Simulation summary

ZrSn$_{2}$S$_{6}$ (P$\bar{3}$1m), P$\bar{3}$1m configuration, 67% heteroatomic pairs by PET-OMat-S+D3(BJ) (machine-learned potential) → atomic volume 22.5 Å^3/atom
NpRh$_{2}$Ge$_{2}$ (I4/mmm), +4.5% [001] uniaxial strain by DFT (PBEsol) → atomic volume 17.4 Å^3/atom
Nb4ZrFe5 (P4/mmm), at 6 GPa by optB88-vdW → DOS within ~0.2 eV of E$_{F}$ 0.906 states/eV per atom, spin polarisation of the electronic states near the Fermi level 63.38 %, highest spin moment of any atom 1.149 μB
C6H8In2O4 (P-1) by DFT-LDA → calculated E$_{g}$ 3.08 eV
Cu2GaFeO4 (P-6m2) by BEEF-vdW → DOS within ~0.4 eV of E$_{F}$ 0.383 states/eV per atom, spin polarisation of the electronic states near the Fermi level -20.36 %, highest spin moment of any atom 3.856 μB
Ta$_{12}$NiRh$_{3}$ (Fm$\bar{3}$) by PET-OMat-S (machine-learned potential) → compression modulus 202 GPa
SmSF (P4/nmm), under 8 GPa by r2SCAN+SOC → magnetization M 1.66 Bohr magnetons per atom
Mg2GeSe4 (Fd-3m) by r2SCAN meta-GGA → polycrystalline shear modulus in the Voigt-Reuss-Hill approximation 29.29 GPa, modulus of elasticity (Hill average) 75.89 GPa, elastic stiffness constant C$_{11}$ 89.61 GPa, elastic stiffness constant C$_{12}$ 48.07 GPa, elastic stiffness constant C$_{44}$ 36.87 GPa, polycrystalline Poisson's ratio ν (Hill average) 0.296
RePt3S8 (C2/m) by r2SCAN+rVV10 → mean distance d$_{avg}$ of the 6 nearest atoms from the Re site 2.398 Å
Pt$_{2}$Ge$_{3}$ (P$\bar{3}$m1) by r2SCAN meta-GGA → atomic volume 17.9 Å^3/atom
SrTaO$_{3}$ (I4/mcm) by DFT-LDA → DOS within ~0.4 eV of E$_{F}$ 0.234 states/eV per atom
VPtS4 (Cm), spins up-up-down by TASK → highest spin moment of any atom 1.319 μB
LaLi3Al2 (P6/mmm), -0.5% uniaxial strain along [11-20] by r2SCAN meta-GGA → mean strain normal to the load axis 2.318 %
pyrite-type PbO$_{2}$ by r2SCAN meta-GGA → atomic volume 12.9 Å^3/atom [measured: PbO2 (P42/mnm): volume = 13.87 Å³/atom (diffraction)]
Cr$_{3}$CP (Cmcm), ferromagnetically ordered by v2-sregTM → calculated E$_{g}$ 0.00 eV
YTeSe₂O (P4/nmm), constrained to the LaTeSe₂O lattice by DFT (PBEsol) → DOS within ~0.2 eV of E$_{F}$ 0.161 states/eV per atom